Computed values

cubic BiRhTe (P213)
functional: r2SCAN
average volume per atom: 23.6 Å³/atom

KAu4In6 (P-6m2)
functional: r2SCAN
average volume per atom: 23.3 Å³/atom
experimental value: volume = 22.70 Å³/atom (293 K, diffraction)

cubic Pd12Y4Zn (Im-3m)
functional: r2SCAN
average volume per atom: 17.4 Å³/atom

Ba2MgPt2 (Immm)
functional: r2SCAN
average volume per atom: 27.5 Å³/atom

hexagonal As2IrTi6 (P-62m)
functional: r2SCAN
average volume per atom: 16.2 Å³/atom

tetragonal CuNb5 (P4/mmm)
functional: r2SCAN
average volume per atom: 17.0 Å³/atom

triclinic C2H15MgNO11S (P-1)
functional: r2SCAN+rVV10
average volume per atom: 8.2 Å³/atom
experimental value: volume = 8.62 Å³/atom (293 K, diffraction)

NbCo5Al4 (P4/mmm)
functional: r2SCAN
average volume per atom: 12.0 Å³/atom

Nb6InGa (R-3)
functional: r2SCAN
average volume per atom: 17.9 Å³/atom

C8H15ClFNO4 (P-1)
functional: r2SCAN+rVV10
average volume per atom: 9.1 Å³/atom

Ba2ZnF8 (C2/m)
functional: r2SCAN
average volume per atom: 14.7 Å³/atom

Ba2Zn3Sn5 (Ibam)
functional: r2SCAN
average volume per atom: 27.2 Å³/atom

orthorhombic I6PbTl4 (Pbam)
functional: r2SCAN+rVV10
average volume per atom: 38.9 Å³/atom
experimental value: volume = 39.36 Å³/atom (diffraction)

hexagonal Co3Ga2Tb (P6/mmm)
functional: r2SCAN
average volume per atom: 14.8 Å³/atom

monoclinic NiPTa2 (P21/m)
functional: r2SCAN
average volume per atom: 14.2 Å³/atom

tetragonal B2Rh5Y3 (P4/mbm)
functional: r2SCAN
average volume per atom: 15.6 Å³/atom

trigonal Br3Cl4CsMo3 (P-31c)
functional: r2SCAN+U+rVV10
average volume per atom: 29.0 Å³/atom
experimental value: Br3Cl4CsMo3 (P31c): volume = 29.28 Å³/atom (diffraction)

Zr10CoSb5 (I422)
functional: r2SCAN
average volume per atom: 21.6 Å³/atom

tetragonal CCaRu2Zn2 (P4/mmm)
functional: r2SCAN
average volume per atom: 15.2 Å³/atom

triclinic F19MgO5V6 (P1)
functional: r2SCAN+U+rVV10
average volume per atom: 12.4 Å³/atom

trigonal BaGa2Pd2Sr (P-3m1)
functional: r2SCAN
average volume per atom: 25.8 Å³/atom

triclinic Br4CsFeRb (P-1)
functional: r2SCAN+U+rVV10
average volume per atom: 35.6 Å³/atom

monoclinic Ge2Hf2Pd (C2/m)
functional: r2SCAN
average volume per atom: 17.5 Å³/atom

tetragonal La3Mg4Sc (P4/mmm)
functional: r2SCAN
average volume per atom: 29.4 Å³/atom

monoclinic PtSSc4Se2 (P2/m)
functional: r2SCAN
average volume per atom: 20.0 Å³/atom

Ta2Pt9In (P4/mmm)
functional: r2SCAN
average volume per atom: 15.8 Å³/atom

triclinic Mn3O16Sb2Ti3 (P1)
functional: r2SCAN+U
average volume per atom: 11.7 Å³/atom

orthorhombic NiO5Se2 (Pbcn)
functional: r2SCAN+U
average volume per atom: 13.2 Å³/atom

Y6Rh5Pt (Cmmm)
functional: r2SCAN
average volume per atom: 20.1 Å³/atom

orthorhombic Ga5Ir6Sc (Immm)
functional: r2SCAN
average volume per atom: 14.2 Å³/atom

triclinic AuBaF6 (P-1)
functional: r2SCAN
average volume per atom: 14.7 Å³/atom

triclinic InLa4Ru2 (P1)
functional: r2SCAN
average volume per atom: 29.2 Å³/atom